Computed values

With HISS, we obtain for Ga<sub>2</sub>InSb<sub>3</sub> (space group C2/m) a computed band-gap energy of 0.68 eV. With GW (G₀W₀@PBEsol), we obtain for CsSnF3 (space group R3c) a computed band-gap energy of 6.09 eV. With DD-PBE0+SOC, we obtain for Ga<sub>2</sub>Te<sub>5</sub> (space group I4/m) (under +1.2% shear between [001] and [110]) a computed band-gap energy of 1.33 eV. In experiments on Ga2Te5 (I4/m), the smallest direct gap is 1.36 eV (film, optical absorption corrected for scattering). Calculations on wurtzite MgSe ([11-20] axis strained by +1.5%, remaining dimensions unchanged) with HSE yield a computed band-gap energy of 3.57 eV. Measurements on unstrained MgSe (zinc blende, F-43m) find a band gap of 4.05 eV (300 K). With PBE0, we obtain for NbCuF<sub>6</sub> (space group Fm-3m) a computed band-gap energy of 3.08 eV. Calculations on Ga<sub>2</sub>Se<sub>5</sub> (space group I4/m) with SCAN+rVV10 yield a computed band-gap energy of 1.86 eV. Calculations on Pt<sub>2</sub>MoW (space group Pmmm) (using the WMoRh<sub>2</sub> cell parameters) with rev-vdW-DF2 yield a computed band-gap energy of 0.00 eV. Calculations on Ag8Ge (space group I4/mmm) with LDA yield a computed band-gap energy of 0.00 eV. Calculations on InTlCaBr<sub>2</sub>Cl<sub>2</sub> (space group Cm) with HSE yield a computed band-gap energy of 3.68 eV. With BLYP, we obtain for RuW (space group Pmma) (using the WPt cell parameters) a computed band-gap energy of 0.00 eV. As measured, unstrained RuW (phase not stated) has a band gap of 0 eV (a metal, no gap). Calculations on LaCu2Zn2 (space group I4/mmm) (+3% biaxial strain in the (110) plane, other dimensions held) with AM05 yield a computed band-gap energy of 0.00 eV. With HSE, we obtain for pyroxene-type GaBiO<sub>3</sub> (uniaxially strained by -1.2% along [001]) a computed band-gap energy of 3.12 eV.